DFT results

With r2SCAN, we obtain for Mo2CrAl3Ge3 in Fdd2 a volume of 14.8 A^3/atom.

With r2SCAN+rVV10, we obtain for the tantalum molybdenum sulfide Ta₃MoS₈ in Cm a maximum local magnetic moment of 0.32 μ_B, a saturation magnetization of 0.00 T, an abs(P(E_F)) of 0.00 % and a magnetic energy difference ΔE = E_other − E_FM (lowest-energy other order) of -33 meV per magnetic atom.

Calculations on BaTa₃Zn₅ intermetallic in P3̄m1 with r2SCAN yield an enthalpy of formation of -0.13 eV atom⁻¹.

Calculations on the bismuth zinc zirconium oxide Bi₂ZnZrO₆ in P2₁ with r2SCAN+rVV10 yield a crystal density of 8.13 g cm⁻³, an energy above the convex hull of competing phases of 104 meV/atom and a cohesive energy of 5.03 eV atom⁻¹.

Calculations on scandium oxide in R3̄c with r2SCAN yield a volume of 11.7 A^3/atom. Experiment gives Sc2O3 (Ia-3) a volume of 11.96 Å³/atom (diffraction).

Calculations on Ni₈Pt₃Zn intermetallic in P4/mmm with PBEsol yield a volume of 11.8 A^3/atom.

Calculations on the (001) surface of Sr2Mg3ZnP4 in Pm with r2SCAN yield a surface energy per unit area of 0.74 J/m^2.

Calculations on Ni-diopside (NiCaSi₂O₆) (double counting: following, bands: pbesol, kelvin: 600) with PBEsol+DMFT at 600 K, paramagnetic yield a largest dynamically screened local magnetic moment along a single axis in the paramagnetic phase (DMFT) of 1.89 μ_B and a highest DMFT-calculated instantaneous local moment along the quantization axis of 1.92 μ_B.

With PBEsol+DMFT at 600 K with a fixed double counting, we obtain for HfTiCr₂Mn₂ intermetallic in Imm2 (double counting: fixed, bands: pbesol, kelvin: 600) a share of the density of states projected onto magnetic ions at the poorer gap edge in dynamical mean-field theory (0 if there is no gap or a wide band sets it) of 0.00 %.

Calculations on scandium(III) sulfide in C2/m with HSE06 yield a calculated direct band gap of 2.49 eV. As measured, Sc2S3 (Fddd) has a band gap of 2.78 eV.

Calculations on the titanium niobium oxide TiNb₂O₄ in P1̄ with r2SCAN+U yield a maximum local magnetic moment of 0.70 μ_B, a saturation magnetization of 0.09 T and a magnetic energy difference ΔE = E_other − E_FM (lowest-energy other order) of 10 meV per magnetic atom.

Calculations on Ge₂Te in P3m1 with r2SCAN+rVV10 (remark: the magnetic order is undecided) yield a maximum local magnetic moment of 0.07 μ_B, a saturation magnetization of 0.00 T and an abs(P(E_F)) of 5 %.

Calculations on SrSn2 in P-3m1 with r2SCAN+rVV10 yield a shear modulus μ of 22 GPa and a Young modulus of 56 GPa.

Calculations on the bismuth tin telluride Bi₂SnTe₆ in P2/c (spin polarization neglected) with r2SCAN+rVV10 yield a crystal density of 6.85 g cm⁻³ and a cohesive energy of 2.78 eV atom⁻¹.

Calculations on Fe₂Pd₃Pt₃ intermetallic in R3̄m with r2SCAN yield a shear modulus μ of 83 GPa and a Young modulus of 221 GPa.

With r2SCAN+rVV10, we obtain for the yttrium manganese phosphide YMn₂P₂ in I4/mmm a volume of 15.4 A^3/atom.